monoclinic Cl₂F₄Rb₂W [C2/m] / r²SCAN+U / cell volume per atom: 22 Å³ per atom
monoclinic Ag₃BiBr₂Cl₆ [C2/m] / r²SCAN+rVV10 / cell volume per atom: 26 Å³ per atom
triclinic CaMoN₂O [P1] / r2SCAN / cell volume per atom: 12 Å³ per atom
orthorhombic AlLa₈MgNi₂ [Imm2] / r2SCAN / cell volume per atom: 29 Å³ per atom
orthorhombic Bi₃Ho₅ [Pnma] / r²SCAN+rVV10 / cell volume per atom: 28 Å³ per atom
triclinic CuHg₂I₆Rb [P1] / r²SCAN+rVV10 / cell volume per atom: 41 Å³ per atom
trigonal BiI₆TlV [P312] / r²SCAN+U+rVV10 / cell volume per atom: 41 Å³ per atom
orthorhombic AlCaHO₅Si [P2₁2₁2₁] / r2SCAN / cell volume per atom: 9 Å³ per atom [experimental value: volume = 9.51 Å³/atom (diffraction)]
monoclinic Au₄CaMg [C2/m] / r2SCAN / cell volume per atom: 20 Å³ per atom
MoTeS [R3m] / r²SCAN+rVV10 / cell volume per atom: 21 Å³ per atom
Na2YIrO6 [P21/c] / r2SCAN / cell volume per atom: 13 Å³ per atom
tetragonal Rh₃TaTi₂ [P4/mmm] / r2SCAN / cell volume per atom: 15 Å³ per atom
C6H11N3O3 [P21] / r²SCAN+rVV10 / cell volume per atom: 9 Å³ per atom [experimental value: volume = 9.46 Å³/atom (296 K, diffraction)]
tetragonal GeRh₂Ti [I4/mmm] / r2SCAN / cell volume per atom: 14 Å³ per atom
monoclinic Ca₃Ir₂Sn₄ [C2/m] / r2SCAN / cell volume per atom: 25 Å³ per atom
triclinic C₁₉H₂₀Ru [P1̄] / r²SCAN+rVV10 / cell volume per atom: 8 Å³ per atom
tetragonal H₅MnRb₃ [I4/mcm] / r2SCAN / cell volume per atom: 21 Å³ per atom
tetragonal CrF₄Pb [I4/mcm] / r²SCAN+U / cell volume per atom: 15 Å³ per atom
SrCa3Au [Cm] / r2SCAN / cell volume per atom: 37 Å³ per atom
tetragonal Cu₂LiPSe₄ [I4̄2m] / r2SCAN / cell volume per atom: 21 Å³ per atom
orthorhombic Al₃GaY₃ [Imm2] / r2SCAN / cell volume per atom: 23 Å³ per atom
FeCoRh [I4mm] / r2SCAN / cell volume per atom: 12 Å³ per atom
rhombohedral Au₈CaIn₃ [R3m] / r2SCAN / cell volume per atom: 20 Å³ per atom
Ag2Hg3US6 [C2/m] / r²SCAN+rVV10 / cell volume per atom: 23 Å³ per atom
KLiNd2Mo4O16 [C2/c] / r2SCAN / cell volume per atom: 14 Å³ per atom [experimental value: volume = 13.83 Å³/atom (diffraction)]
hexagonal AgSnTi₆ [P6̄m2] / r2SCAN / cell volume per atom: 18 Å³ per atom
cubic GaInSnZn [F4̄3m] / r2SCAN / cell volume per atom: 22 Å³ per atom
monoclinic LaRb₂Te₄U [P2/m] / r²SCAN+rVV10 / cell volume per atom: 40 Å³ per atom
orthorhombic Au₂CaIn₂ [Pnma] / r2SCAN / cell volume per atom: 24 Å³ per atom
monoclinic F₆HgPdRb [C2] / r2SCAN / cell volume per atom: 19 Å³ per atom
6R-calcium disilicide [R3̄m] / r2SCAN / cell volume per atom: 22 Å³ per atom [experimental value: CaSi2 (P-3m1): volume = 22.25 Å³/atom (diffraction)]
AgZnGa2 [C2/c] / r2SCAN / cell volume per atom: 17 Å³ per atom